Crystal & Symmetry & System & Functional & Remark & Result & observed \\
\hline
As2O2Te & I4/mmm & - & HSE06 & - & volume 15.5 Å³/atom & - \\
w-boron nitride & - & -1.2% uniaxial deformation along [11̄00] & BLYP & - & energy relative to the unstrained cell 2.533 meV/atom; uniaxial stress, positive in tension -11.02 GPa & - \\
TiMo₅Al₂C₄ & P3m1 & with the lattice vectors of TiNb₅Al₂C₄ & PBEsol & - & density of states within about 0.4 eV of the Fermi level 0.705 states/eV per atom & - \\
MoTaC₂ & P6₃/mmc & - & SCAN & - & density of states within about 0.2 eV of the Fermi level 0.429 states/eV per atom & - \\
Zn3ZrTi2N6 & P31m & - & PBEsol & - & volume 11.0 Å³/atom & - \\
RhSb & P6₃/mmc & - & LDA & - & calculated band gap 0.00 eV & - \\
PdInSb & P4/nmm & - & PBEsol & - & bulk modulus 93 GPa & - \\
CsRbTeF6 & P3 & - & LDA & doubtful & hole mass (harmonic mean over directions) 3.268 m_e & - \\
WMo₅C₆ & P6̄m2 & - & SevenNet-l3i5 (machine-learned potential) & - & shear modulus (Hill average) 160.5 GPa; Young's modulus (Hill average) 421.7 GPa; elastic constant C11 555.4 GPa; elastic constant C12 292.8 GPa; elastic constant C13 221.8 GPa; elastic constant C33 837.7 GPa & - \\
NbSe2Cl2 & C2/m & - & PBE0 & - & calculated band gap 2.27 eV & - \\
Rb₂NaInCl₆ & Fm3̄m & - & revTPSS & - & volume 29.3 Å³/atom & - \\
ZrIn₂Si & I4/mmm & - & HSE06 & - & formation energy -0.23 eV/atom & - \\
Si₃GeS₈ & I4̄2m & - & MACE-MPA-0+D3(BJ) (machine-learned potential) & - & formation energy -0.61 eV/atom & - \\
NaClF & I4/mmm & - & HSE06 & - & volume 17.8 Å³/atom & - \\
TaIr₂Cu & I4/mmm & +0.8% (001) biaxial strain & HSE06 & - & density of states within about 0.2 eV of the Fermi level 0.300 states/eV per atom; mean Fermi velocity 8.256 10⁵ m/s; energy relative to the unstrained cell 1.115 meV/atom; mean in-plane stress, positive in tension 1.517 GPa & - \\
Ca₂Rh₃ & Immm & - & WC & - & density of states within about 0.2 eV of the Fermi level 1.207 states/eV per atom; spin polarisation near the Fermi level -12.56 %; largest spin moment on one atom 0.249 μB & - \\
SrSnHgO₂I₂ & Cm & - & mTASK & - & calculated smallest direct gap 3.111 eV & - \\
bismuth phosphate (BiPO₄) & I4₁/a & - & WC & - & calculated smallest direct gap 3.553 eV & - \\
NaSr₂InI₂Br₄ & P1 & - & r²SCAN & - & static dielectric constant 9.4 & - \\
MnAu2 & I4/mmm & - & HSE06 & - & density of states within about 0.2 eV of the Fermi level 0.301 states/eV per atom; spin polarisation near the Fermi level -21.82 %; largest spin moment on one atom 4.440 μB & ordered moment 3.6 μB (powder, for Mn, 0 K, neutron diffraction) \\
YCuAl & C2/m & with the lattice vectors of YCuZn & r²SCAN & - & mean distance to the nearest neighbour 2.638 Å; mean distance from the Al site to its 4 nearest neighbours 2.567 Å & - \\
TaRhCoCu & F4̄3m & - & HISS & - & calculated band gap 0.00 eV & - \\
Zr₂AgGa & P4/mmm & - & HISS & - & calculated band gap 0.00 eV & - \\
CaPd2Sn & R-3m & - & r²SCAN & - & density of states within about 0.2 eV of the Fermi level 0.476 states/eV per atom; mean Fermi velocity 7.441 10⁵ m/s & - \\
PbSnSeTe & C2/m & - & rSCAN & doubtful: it includes the strain energy of another functional's geometry & formation energy -0.43 eV/atom & - \\
ScAlTa₂O₈ & Imm2 & - & r²SCAN & - & volume 11.1 Å³/atom & - \\
Rb₂KTeH & P4/mmm & - & PBEsol & - & calculated band gap 2.35 eV & - \\
Y₂SbSe & C2/m & - & MACE-MPA-0 (machine-learned potential) & - & highest zone-centre vibration of the computed cell 184.0 cm⁻¹ & - \\
SnPt₃O₈ & C2/m & - & r²SCAN & - & bulk modulus 217 GPa & - \\
akimotoite (magnesium metasilicate) & - & uniaxial [11̄00] strain of +1.5%, laterally clamped & r²SCAN & - & static dielectric constant 9.6 & unstrained MgSiO3 (phase not stated): static permittivity 6 (ceramic, at 1 MHz) \\
Ir5LiAl4 & P4/mmm & - & HSE06 & - & calculated band gap 0.00 eV & - \\
Cu4Sn & I4/m & - & PET-MAD-S 1.6 (machine-learned potential) & without LO-TO splitting & highest zone-center phonon frequency 194 cm-1 & - \\